PBEsol+U run on H4NiO2Br2 [C2/m, no. 12] finished: computed electronic band gap = 2.64 eV
HSE06 run on Cu2CdGeS4 [I-4], on the lattice of Cu2ZnGeS4 finished: computed electronic band gap = 1.97 eV [experiment: unstrained Cu2CdGeS4 (orthorhombic wurtzite-like, Pmn21): band gap = 2.05 eV (quoted from earlier experiment)]
sX-LDA run on H [P63/mmc, no. 194] finished: computed electronic band gap = 8.52 eV [experiment: H2 (solid, P63/mmc): band gap = 15.0 eV (solid molecular hydrogen)]
CAM-B3LYP run on BaSrAg2Sb2 [P-3m1, no. 164] finished: computed electronic band gap = 2.75 eV